Computed values

NbTa2N3 (space group P-6) / DFT-PBEsol / lattice constant a: 5.182 Å / lattice constant c: 2.896 Å / density: 12.25 g/cm³ / mean distance to the nearest neighbour: 2.071 Å / mean distance from Nb to its 6 nearest neighbours: 2.167 Å
hexagonal LaBr3 / DFT-r2SCAN / lattice constant a: 8.067 Å / lattice constant c: 4.508 Å / density: 4.950 g/cm³ / mean distance to the nearest neighbour: 3.101 Å / mean distance from Br to its 3 nearest neighbours: 3.132 Å [lab value: a = 7.971, c = 4.522 Å, density 5.07 g/cm³]